Simulation summary

## ordered AlAs0.8Sb0.2 (I-4m2)
GGA-PBEsol results
E_form: -0.35 eV/atom

## TiSn2 (I4/mcm)
HSE results
lowest zone-center optical phonon frequency (negative if imaginary): 60.93 1/cm

## 2H-ScCuO2, -1% axial strain in the [1-100] direction
r²SCAN results
calculated band-gap energy: 2.53 eV
lab value: unstrained ScCuO2 (phase not stated): optical gap 3.3 eV

## Zr2Mo3Cr (R-3m)
WC results
electronic DOS in a window of about ±0.4 eV centered on the Fermi energy: 0.707 states/eV per atom

## MgRh3B (P63/mmc)
GGA-PBEsol results
B_0: 187 GPa

## Ru5Ge (P2/m)
r²SCAN results
volume: 13.8 Å³/atom

## InO (I4/mmm), ε_biax = -1% in the (001) plane
LDA results
volume: 17.4 Å³/atom

## TiTaGaAl (Pmmm)
HSE results
calculated band-gap energy: 0.00 eV

## Cd2Zn3Se2Te3 (R3m)
HSE results
electron effective mass: 0.12 m₀

## CsPbSb (P63mc)
AM05 results
electron effective mass: 0.32 m₀

## Sc2Pd2HgAu (Amm2)
rev-vdW-DF2 results
calculated band-gap energy: 0.00 eV

## Y2In (P63/mmc)
r²SCAN results
volume: 28.4 Å³/atom
lab value: volume 28.26 Å³/atom (diffraction)

## NaRhTe2 (R3m)
HSE results
E_form: -0.77 eV/atom

## YAsO2S (P3m1)
RS-DDH results
calculated band-gap energy: 3.08 eV

## Cr3Ge (Pm-3n), ε_biax = -1.5% in the (111) plane
v2-sregTM results
electronic DOS in a window of about ±0.2 eV centered on the Fermi energy: 0.754 states/eV per atom

## V3Si2 (P4/mbm)
GGA-PBEsol results
remark: without LO-TO splitting
highest Γ-point phonon frequency: 517 1/cm

## ZrPdSn (F-43m)
optB88-vdW results
volume: 21.9 Å³/atom
lab value: volume 21.05 Å³/atom (diffraction)

## CdZn5STe3Se2 (Cm)
rev-vdW-DF2 results
calculated band-gap energy: 0.49 eV

## TaW2MoAs4 (Pmm2)
HISS results
electronic DOS in a window of about ±0.2 eV centered on the Fermi energy: 0.401 states/eV per atom

## CdZn3SiO6 (R3m)
HSE results
electron effective mass: 0.28 m₀

## Cs2K2OI2 (I4/mmm)
r²SCAN results
static dielectric constant ε_0: 6.4

## MgZnCdHgSe4 (I-4)
GW (G₀W₀@r2SCAN) results
calculated smallest valence-to-conduction band gap at the same k-point: 1.830 eV

## SrTa2O6 (C2/m)
GGA-PBEsol results
remark: without LO-TO splitting
highest Γ-point phonon frequency: 843 1/cm

## LiAg2Ge (Fm-3m)
WC results
electronic DOS in a window of about ±0.2 eV centered on the Fermi energy: 0.250 states/eV per atom
avg. Fermi velocity v_F: 10.02 10⁵ m/s

## Cd2Zn2Se3Te (Pm), shear strain of +4.5% between the [001] and [010] directions
Stillinger-Weber (force field) results
remark: without LO-TO splitting
highest Γ-point phonon frequency: 306 1/cm

## TaCu2In (Fm-3m), biaxially strained by +3% in the (110) plane, cell otherwise fixed
LDA results
electronic DOS in a window of about ±0.2 eV centered on the Fermi energy: 0.551 states/eV per atom
avg. Fermi velocity v_F: 3.203 10⁵ m/s

## KRbAl2S4 (Pm)
GGA-PBEsol results
E_form: -1.28 eV/atom

## HfVS2Te2 (P-3m1), on the lattice of HfSnS2Te2
rVV10 results
electronic DOS in a window of about ±0.2 eV centered on the Fermi energy: 0.805 states/eV per atom
spin polarization near the Fermi level: 78.72 %
maximum local spin moment: 1.522 μB

## CaPdO3 (P6322)
B3PW91 results
calculated band-gap energy: 3.76 eV

## ordered MgSe0.5Te0.5 (I-42d), ε_biax = -1.2% in the (001) plane
vdW-DF-cx results
calculated band-gap energy: 2.59 eV

## MgAlGaSnAs4 (I-4), at a pressure of 3 GPa
GGA-PBEsol results
remark: without LO-TO splitting
highest Γ-point phonon frequency: 348 1/cm

## Ge4S2SeTe (I-4m2), at a pressure of 1.5 GPa
r²SCAN results
volume: 21.7 Å³/atom